{"formula": "Zr2N2O", "sg": "I4/mmm", "case": "+0.8% (001) biaxial strain", "xc": "LAK", "V/N [A^3/atom]": 18.3}
{"formula": "BaSe3 (barium triselenide)", "sg": "P-421m", "case": "pressure: 1.5 GPa", "xc": "PET-MAD-S 1.6 (machine-learned potential)", "V/N [A^3/atom]": 27.7, "experimental value": "BaSe3 (P-421m) at ambient pressure: volume = 28.15 Å³/atom (diffraction)"}
{"formula": "InSnIBr2", "sg": "C2/m", "xc": "PET-MAD-S 1.6 (machine-learned potential)", "V/N [A^3/atom]": 39.2}
{"formula": "Na2TlNbO4", "sg": "I-42m", "case": "-3% (001) biaxial strain", "xc": "DFT-LDA", "V/N [A^3/atom]": 15.5}
{"formula": "Ag2BiAsO6", "sg": "C2", "case": "[100] axis strained uniaxially by +1.2%", "xc": "DFT-LDA", "V/N [A^3/atom]": 13.2}
{"formula": "ordered Mg0.8Zn0.2O", "sg": "I4/mmm", "case": "pressure: 3 GPa", "xc": "PET-OMat-S (machine-learned potential)", "V/N [A^3/atom]": 9.6}
{"formula": "HfMoN", "sg": "P4/nmm", "xc": "r²SCAN", "V/N [A^3/atom]": 13.1}
{"formula": "Zr2SSeTe2", "sg": "P3m1", "xc": "rVV10", "V/N [A^3/atom]": 27.8}
{"formula": "In2AlP3", "sg": "C2221", "xc": "PET-OMat-S (machine-learned potential)", "V/N [A^3/atom]": 24.3}
{"formula": "ZrS2 (zirconium disulfide)", "sg": "P63mc", "case": "-4.5% (0001) biaxial strain", "xc": "DFT-LDA", "V/N [A^3/atom]": 19.7}
{"formula": "LaBiRuAlO6", "sg": "R3", "xc": "rev-vdW-DF2", "V/N [A^3/atom]": 11.7}
{"formula": "wurtzite-stannite Cu2CdSiS4", "xc": "HSE", "V/N [A^3/atom]": 19.5, "experimental value": "volume = 19.24 Å³/atom (diffraction)"}
{"formula": "Au4Ag", "sg": "C2/m", "xc": "EAM (force field)", "V/N [A^3/atom]": 16.9}
{"formula": "Cu2CdSiS2Te2", "sg": "C2", "case": "[001] axis strained uniaxially by -2%", "xc": "AM05+U", "V/N [A^3/atom]": 22.8}
{"formula": "MgYIr2In2", "sg": "P-3m1", "xc": "revTPSS", "V/N [A^3/atom]": 19.2}
{"formula": "Fr2HfF6", "sg": "P-3m1", "xc": "r2SCAN-L", "V/N [A^3/atom]": 20.3}
{"formula": "MgY2Al", "sg": "Fm-3m", "xc": "rSCAN", "V/N [A^3/atom]": 24.9}
{"formula": "Mn2FeC6As6", "sg": "P-31m", "xc": "HISS", "V/N [A^3/atom]": 21.6}
{"formula": "Ag2AcLaSe4", "sg": "P2/m", "xc": "r²SCAN", "V/N [A^3/atom]": 27.0}
{"formula": "PdNiAgIn2", "sg": "P3m1", "case": "pressure: 12 GPa", "xc": "GGA-PBEsol", "V/N [A^3/atom]": 16.3}
{"formula": "NiAgIn", "sg": "F-43m", "xc": "PET-OMat-S (machine-learned potential)", "V/N [A^3/atom]": 18.9}
{"formula": "Mg2CuGa3", "sg": "Pmm2", "xc": "GGA-PBEsol", "V/N [A^3/atom]": 16.8}
{"formula": "MgInAlSe4", "sg": "I-4", "case": "+1% (110) biaxial strain", "xc": "PET-MAD-S 1.6 (machine-learned potential)", "V/N [A^3/atom]": 27.8}
{"formula": "NbVN", "sg": "P31m", "xc": "GGA-PBEsol", "V/N [A^3/atom]": 11.7}
{"formula": "InVO4 (indium vanadate)", "sg": "I41/amd", "xc": "LDA+U", "V/N [A^3/atom]": 12.1, "experimental value": "InVO4 (Cmcm): volume = 13.53 Å³/atom (diffraction)"}
{"formula": "Sc2SnN3", "sg": "Immm", "xc": "GGA-PBEsol", "V/N [A^3/atom]": 12.1}
{"formula": "Hf2ZrTiO8", "sg": "Cmmm", "xc": "MACE-MPA-0 (machine-learned potential)", "V/N [A^3/atom]": 12.4}
{"formula": "GaF3", "sg": "R-3c", "xc": "GGA-PBEsol", "V/N [A^3/atom]": 11.8, "experimental value": "volume = 11.77 Å³/atom (293 K, diffraction)"}
{"formula": "Sn2GeSi", "sg": "Fmm2", "case": "-0.5% biaxial strain in the (100) plane", "xc": "GGA-PBEsol", "V/N [A^3/atom]": 29.1}
{"formula": "TaMo3", "sg": "P4/nmm", "xc": "N12", "V/N [A^3/atom]": 15.9}
{"formula": "LaN", "sg": "P63/mmc", "xc": "optB88-vdW", "V/N [A^3/atom]": 21.5, "experimental value": "LaN (Fm-3m): volume = 18.62 Å³/atom (diffraction)"}
{"formula": "LiSe", "sg": "P-1", "xc": "BEEF-vdW", "V/N [A^3/atom]": 21.5}